DFT results

We ran HSE06+D3(BJ) on In7GaSe4S4 in P3m1 (+3% biaxial strain in the (0001) plane) and found that its computed lowest direct bandgap is 0.882 eV.

When C6H9N5Pd in No. 2 (8 GPa) is calculated with DFT (LDA), the computed lowest direct bandgap is 2.514 eV.

We ran DFT (LDA) on C16H11N3 in P-1 and found that its computed lowest direct bandgap is 1.872 eV.

When BaSn2O3 in C2/c (at 2 GPa) is calculated with hybrid DFT (HSE06), the computed lowest direct bandgap is 2.232 eV and the median photon energy of the optical transitions is 5.524 eV.

When SnZnAg2SeTe3 in No. 8 is calculated with hybrid DFT (HSE06), the computed lowest direct bandgap is 0.350 eV.

When Cu2B2S2TeSe in No. 5 is calculated with rev-vdW-DF2, the computed lowest direct bandgap is 1.300 eV.

We ran revPBE0 on Au2SrGeO4 in No. 23 (-1% [010] uniaxial strain) and found that its computed lowest direct bandgap is 2.907 eV.

We ran DD-PBE0 on Pb4CdSe5 in No. 139 (+1% isotropic strain within the (110) plane) and found that its computed lowest direct bandgap is 0.898 eV.

When palmierite-type V2Ba3O8 (+1% [1-100] uniaxial strain) is calculated with hybrid DFT (HSE06), the computed lowest direct bandgap is 5.500 eV and the median photon energy of the optical transitions is 9.362 eV. In experiments on unstrained V2Ba3O8 (rhombohedral, R-3m), the optical gap is 4.0 eV (fundamental absorption boundary, optical absorption).

When C8H18N2O4 in C2/m (at 1.5 GPa) is calculated with HSE12, the computed lowest direct bandgap is 7.222 eV.

We ran DFT (r2SCAN) on C6H6BFO2 in No. 14 (-1% isotropic strain within the (010) plane) and found that its computed lowest direct bandgap is 4.221 eV.

We ran hybrid DFT (HSE06) on ZnNa4P2 in No. 166 and found that its computed lowest direct bandgap is 1.751 eV.

We ran hybrid DFT (HSE06) on PbBeN2 in No. 122 (at the lattice parameters of BeGeN2) and found that its computed lowest direct bandgap is 1.670 eV, its Voigt–Reuss–Hill shear modulus is 88.08 GPa, its VRH-averaged elastic modulus E is 245.3 GPa, its stiffness matrix element C11 is 454.5 GPa, its stiffness matrix element C12 is 372.8 GPa and its stiffness matrix element C13 is 334.4 GPa.

We ran WC on Zn2CdSeTe2 in No. 156 (-0.75% [11-20] uniaxial strain) and found that its computed lowest direct bandgap is 0.198 eV.

When Mg4RbSb3 in No. 123 is calculated with DD-RSH-CAM, the computed lowest direct bandgap is 1.745 eV.

When β-TaNO in P21/c (at 20 GPa) is calculated with hybrid DFT (HSE06), the computed lowest direct bandgap is 3.285 eV. Experimentally, TaNO (P21/c) at ambient pressure has a smallest direct gap of 2.67 eV (powder, optical).

When AlScLu2O6 in No. 12 (-3% [010] uniaxial strain) is calculated with N12, the computed lowest direct bandgap is 3.857 eV.

We ran vdW-DF-cx on NaSbV4O12 in No. 2 and found that its computed lowest direct bandgap is 1.608 eV.

When stannite-type SnZnAg2S4 is calculated with DFT (LDA) (remark: doubtful: the gap is so narrow that the bands may be crossed or inverted), the computed lowest direct bandgap is 0.130 eV.

When Nb2O5 in No. 12 (strained +1.5% in shear between [001] and [010]) is calculated with hybrid DFT (HSE06), the computed lowest direct bandgap is 4.279 eV, the E(ε) − E(0) is 0.273 meV/atom and the shearing stress is 0.324 GPa. Experiment gives unstrained Nb2O5 (orthorhombic, Pbam) a band gap of 3.5 eV.

We ran LDA (VWN) on Bi4Pb4Se5Te5 in No. 6 (+2.4% isotropic strain within the (001) plane) and found that its computed lowest direct bandgap is 0.379 eV.

When Te2Se in No. 186 (+3% [0001] uniaxial strain) is calculated with revM11, the computed lowest direct bandgap is 4.515 eV.

We ran DD-RSH-CAM on AsF4 in No. 1 and found that its computed lowest direct bandgap is 10.16 eV.

When H4SnNI3 in No. 146 is calculated with DFT (r2SCAN), the computed lowest direct bandgap is 1.943 eV.